DFT results

Mg2GeSiO6 [Cc] by WC (remark: doubtful: it includes the strain energy of another functional's geometry) => E_form -2.53 eV per atom
cubic SnSrO3 [No. 221], P = 7.5 GPa by MACE-MPA-0 (machine-learned potential) => atomic volume 13.2 Å³/atom; vs expt.: SnSrO3 (Pnma) at ambient pressure: volume = 13.07 Å³/atom (diffraction)
Cd4SSeTe2 [No. 156], P3m1-type order, 30% pairs of dissimilar atoms by PBE => energy relative to the P3m1 ordering with 20% unlike pairs 1.123 meV per atom
hexagonal HgO, +0.75% [1-100] uniaxial strain by MACE-MPA-0+D3(BJ) (machine-learned potential) => atomic volume 16.9 Å³/atom; vs expt.: unstrained HgO (Imm2): volume = 16.13 Å³/atom (diffraction)
WInO3 [No. 221], input structure in space group R3c by PBEsol => density 9.263 g/cm^3, ⟨dNN⟩ 2.145 Å, unit-cell edge length a 3.961 Å, d_min(W–any atom) 1.980 Å
cubic PbRbBr3, P = 4 GPa by PBE => harmonic mean of the directional hole effective masses 0.096 m_e
Zr2SrBaO6 [No. 25] by MACE-MPA-0 (machine-learned potential) => incompressibility 143 GPa
WNbSe4 [P-6m2] by LDA => DOS within ~0.2 eV of EF 0.468 states/eV per atom
stannite SnMnCu2S4 [No. 121], biaxial ε∥ = +3%, (110) plane by MACE-MPA-0 (machine-learned potential) => atomic volume 21.3 Å³/atom
In8P7Sb [No. 8] by GFN1-xTB (tight binding) => atomic volume 27.4 Å³/atom
MoWNb2Se8 [No. 25], biaxial ε∥ = +1%, (010) plane by rev-vdW-DF2 => calculated bandgap 0.00 eV
TaVO4 [Cmmm], on the lattice of TaNbO4 by PBEsol => ⟨dNN⟩ 2.004 Å, avg. NN distance at the V site (6 neighbors) 2.037 Å
SiCO4 [C2], at 2.5 GPa by PBE => atomic volume 12.2 Å³/atom
Al3Ga3NAs5 [No. 25] by HSE06@PBE => calculated bandgap 1.11 eV
GeTaCSn [No. 156] by revPBE (remark: doubtful: it includes the strain energy of another functional's geometry) => E_form 0.59 eV per atom
Ta2W2Se7Te [No. 6] by r2SCAN+D3(BJ) => avg. NN distance at the Ta site (6 neighbors) 2.596 Å
MoW3S8 [No. 187], strained +1.5% in shear between [1-100] and [0001] by PBEsol => harmonic mean of the directional hole effective masses 0.639 m_e
Mo2SSe3 [No. 164] by HSE06@PBE => calculated bandgap 0.88 eV
InCuPb2 [No. 123] by PBEsol => E_form 0.25 eV per atom
Tl [No. 194], biaxial ε∥ = -1%, (0001) plane by PBEsol (remark: doubtful) => energy relative to the unstrained structure 1.212 meV per atom
AlIn2As3 [No. 156] by rSCAN (remark: doubtful: it includes the strain energy of another functional's geometry) => E_form -0.44 eV per atom
Au6CTe [No. 187] by PET-OMat-S (machine-learned potential) => atomic volume 19.9 Å³/atom
SiC [Cm] by PET-OMat-S (machine-learned potential) => atomic volume 11.2 Å³/atom; vs expt.: SiC (R3m): volume = 10.35 Å³/atom (diffraction)
2H-GaAs by RPBE+D3 => Hill shear modulus 40.07 GPa, isotropic Young's modulus in the Voigt–Reuss–Hill (VRH) scheme 100.0 GPa, single-crystal elastic constant C11 124.7 GPa, single-crystal elastic constant C12 43.46 GPa, single-crystal elastic constant C13 27.38 GPa; vs expt.: GaAs (F-43m): shear modulus = 46.6 GPa, Young's modulus = 116 GPa